Simulation summary

TPSSh gives Pb4Sn3Te7 in P-1 a computed largest Eg near the Fermi energy of 0.533 eV and a computed HOMO-LUMO energy gap ΔEHL of 0.533 eV. DFT-r2SCAN predicts that a neutral vacancy on the Al sublattice (site 2 of 4) in GaAl₇N₈ in Fmm2, No. 42 (48-atom cell) (remark: doubtful: the moment doesn't fit the electron count, so bands are partly filled on this k-mesh) has a computed largest Eg near the Fermi energy of 3.069 eV and a computed HOMO-LUMO energy gap ΔEHL of 0.000 eV. DFT-r2SCAN gives I substituting for Cl (site 2 of 2) in Cs₄Cl₃Br in Cmmm, No. 65 (1 in 12) a computed largest Eg near the Fermi energy of 4.766 eV and a computed HOMO-LUMO energy gap ΔEHL of 4.766 eV. DFT-HSE06 gives a neutral Al self-interstitial in InGa₅Al₂N₈ in P4̄m2, No. 115 (32-atom cell) a computed largest Eg near the Fermi energy of 1.809 eV and a computed HOMO-LUMO energy gap ΔEHL of 0.000 eV. MS-B86bl gives a neutral vacancy on the O sublattice (site 5 of 5) in Al₂Ge₂O₇ in P2₁/m, No. 11 (44-atom cell) a computed largest Eg near the Fermi energy of 2.534 eV and a computed HOMO-LUMO energy gap ΔEHL of 2.534 eV. DFT-HSE06 gives In₃AlN₄ in Pmm2, No. 25 a computed largest Eg near the Fermi energy of 1.261 eV and a computed HOMO-LUMO energy gap ΔEHL of 1.261 eV. MS2 predicts that a neutral O self-interstitial in GeAl₂O₄ in Ama2, No. 40 (42-atom cell) has a computed largest Eg near the Fermi energy of 4.090 eV and a computed HOMO-LUMO energy gap ΔEHL of 4.090 eV. r2SCAN+D3(BJ)-ATM predicts that Ga substituting for In in InNbO4 in P2/c (1 in 4) has a computed largest Eg near the Fermi energy of 3.754 eV and a computed HOMO-LUMO energy gap ΔEHL of 3.754 eV. DSH gives S substituting for Te (site 1 of 3) in HgZn₃Te₄ in Pmn2₁, No. 31 (1 in 16) a computed largest Eg near the Fermi energy of 1.831 eV and a computed HOMO-LUMO energy gap ΔEHL of 1.831 eV. DFT-HSE06 gives Cd substituting for Tl in KTl₂TaSe₄ in I4̄2m, No. 121 (25% Cd) (remark: doubtful: a hybrid seldom loses a moment, so this one has probably kept a false state from its start) a computed largest Eg near the Fermi energy of 1.160 eV, a computed HOMO-LUMO energy gap ΔEHL of 0.000 eV, a net μ_spin per cell of 0.000 μ_B and a largest local spin magnetic moment μ_spin of 0.000 μ_B. DFT-HSE06 gives Cs substituting for K in K₂LiScCl₆ in I4/m, No. 87 (1 in 10) a computed largest Eg near the Fermi energy of 5.487 eV and a computed HOMO-LUMO energy gap ΔEHL of 5.487 eV. DD-r2SCANH gives Lu2Te3 in R-3 a computed largest Eg near the Fermi energy of 1.859 eV and a computed HOMO-LUMO energy gap ΔEHL of 1.859 eV. DFT-HSE06 gives Te substituting for Se (site 1 of 2) in CuBSe2 in Pna21 (1 in 16) a computed largest Eg near the Fermi energy of 2.554 eV and a computed HOMO-LUMO energy gap ΔEHL of 2.554 eV. HISS gives ilmenite-type calcium stannate a computed largest Eg near the Fermi energy of 5.993 eV and a computed HOMO-LUMO energy gap ΔEHL of 5.993 eV. Measurements on it find a band gap of 4.4 eV (powder, optical absorption). DFT-HSE06 gives a neutral vacancy on the Sb sublattice (site 3 of 3) in Ga₆AlSb₇ in R3, No. 146 (28-atom cell) (remark: doubtful) a computed largest Eg near the Fermi energy of 0.737 eV, a net μ_spin per cell of 0.500 μ_B and a largest local spin magnetic moment μ_spin of 0.049 μ_B. DFT-HSE06 gives LiSr2Fe2N3 in C2/c a computed largest Eg near the Fermi energy of 1.658 eV, a computed HOMO-LUMO energy gap ΔEHL of 1.658 eV and a largest local spin magnetic moment μ_spin of 3.003 μ_B.